Calculated properties

Calculations on AgCo (No. 166) with EAM (force field) yield a volume of 14.3 Å³ per atom. Calculations on Ti5NiBSi2 (Amm2) with MACE-MPA-0 (machine-learned potential) yield a volume of 13.8 Å³ per atom. With PET-OMat-S+D3(BJ) (machine-learned potential), we obtain for Na3AsS4 (sodium thioarsenate) (No. 114) a volume of 20.9 Å³ per atom. Calculations on Ga3In2As5 (0 1 0) (No. 8) (4.1 Å thick) with r2SCAN yield an electron affinity of 3.54 eV. With PBE, we obtain for LiInO (1 1 0) (No. 123) (8.3 Å thick) a work function of 3.86 eV. With LDA, we obtain for an atomically thin sheet of GeBi2Te4 (No. 160) (layer count 1) a theoretical smallest direct gap of 0.612 eV. In experiments on bulk GeBi2Te4 (alloy, R-3m), the band gap is 0.18 eV (10 K, photon-energy-dependent ARPES). With PBEsol, we obtain for WTeMo2O12 (No. 8) a mean distance from W to its 6 nearest neighbours of 1.922 Å and a mean distance from Te to its 6 nearest neighbours of 1.917 Å. Calculations on Al4ThC4 (No. 87) with r2SCAN yield a density of states within about 0.4 eV of the Fermi level of 0.067 states/eV per atom. With PBE, we obtain for B2 FeCo (1 1 0) (No. 221) (9.9 Å thick) (remark: doubtful: it includes the strain energy of another functional's geometry) a surface energy of 2.26 J/m². Calculations on In substituting for Sn in Cu2ZnSnS4 (I-4) (1 in 4) with PBEsol yield a lattice constant a of 5.367 Å, a lattice constant c of 10.82 Å, a mean distance from the doped site to its 4 nearest neighbours of 2.463 Å and a change in volume per atom of -0.113 %. Calculations on Ga4B2Sb5P (P1) with HSEsol yield a theoretical band gap of 0.56 eV. Calculations on GaIn4P2Sb3 (No. 8) with PET-OMAD-S (machine-learned potential) yield a volume of 29.3 Å³ per atom. With PET-OMAD-S (machine-learned potential), we obtain for M'-type yttrium tantalate (0 1 0) (16.6 Å thick) a surface energy of 0.75 J/m². Calculations on an atomically thin sheet of SnO (tin monoxide) (No. 62) (2-layer) with rVV10 yield an ionization potential of 5.31 eV. Measurements on SnO (P4/nmm) find an ionisation energy of 4.65 eV (film, p-type, measured in air, photoelectron spectroscopy in air). With PBEsol, we obtain for C substituting for N (next to 4 Ga) in AlGa3N2P2 (No. 8) (substituted fraction x = 1/8) a theoretical gap between filled and empty levels of 0.000 eV. Calculations on neutral antisite Se on the Te sublattice (site 1 of 2) in a sheet of Al8Te4SeS3 (cell size N_atoms = 32) with LDA (remark: doubtful) yield an ionization potential of 5.48 eV. With PBEsol, we obtain for ZnK4As2 (11-20) (No. 166) (14.2 Å thick) a mean distance to the nearest neighbour of 2.840 Å, a distance between the film's outermost nuclei of 11.41 Å and a shortest distance between two atoms of 2.288 Å. With r2SCAN, we obtain for Sc4AlN5 (1 0 0) (No. 87) (13.9 Å thick) an electron affinity of 2.93 eV. With r2SCAN, we obtain for LiAlO2 (P41212) a theoretical widest gap near the Fermi level of 5.498 eV and a theoretical gap between filled and empty levels of 5.498 eV. Calculations on Sc substituting for Hf in HfCo2Si2 (No. 139) (ε_biaxial = -1.5%, strain plane (001) in the ordered-cell basis, doping level 1/5) with PBE yield a density of states within about 0.4 eV of the Fermi level of 0.537 states/eV per atom. With r2SCAN, we obtain for Mn substituting for W (next to 4 Mo and 4 W) in WMo (C2/m) (1 in 12) a substitution energy of 0.46 eV. Calculations on Ga3AlN4 (No. 215) with r2SCAN yield a volume of 11.1 Å³ per atom. Calculations on InGaN2 (P-4m2) with GFN1-xTB (tight binding) yield a bulk modulus of 87 GPa. Calculations on a neutral vacant P site in Zr6P2O (No. 12) (27-atom supercell, referenced to the pure elements) with LDA (remark: doubtful: it includes the strain energy of another functional's geometry) yield a formation energy of 5.06 eV.